Simulation summary

CHGNet 0.3.0+D3(BJ) (machine-learned potential) run on monoclinic PtZrS2Se2 in C2/m, (100) plane strained biaxially by -0.5% finished: volume = 20.3 Å³ per atom
Stillinger-Weber (force field) run on hexagonal CdTe finished: volume = 34.0 Å³ per atom [experimental value: CdTe (F-43m): volume 34.01 Å³/atom (diffraction)]
PBE run on triclinic ordered In0.75Al0.25As in P1, Cm site ordering, fraction of unlike pairs = 42% finished: volume = 28.0 Å³ per atom
LAK run on rhombohedral ordered Na0.5K0.5Cl in R-3m finished: volume = 25.6 Å³ per atom